DFT results

| crystal | symmetry | case | measured | theory | theoretical bandgap [eV] |
|---|---|---|---|---|---|
| KScPo2 | P63/mmc | - | - | hybrid DFT (HSE06) | 1.35 |
| Al4 Cu1 Ti1 | Cmmm, No. 65 | - | - | hybrid DFT (HSE06) | 0.00 |
| Ga1 In1 S3 | Cmc2_1, No. 36 | -1% uniaxial strain along [100] | unstrained Ga1 In1 S3 (P61): band gap = 2.73 eV (imaging spectroscopic ellipsometry) | PBE0-1/3 | 4.10 |
| Ag1 Au1 Cu1 Ta1 Te4 | P222, No. 16 | - | - | HISS | 1.81 |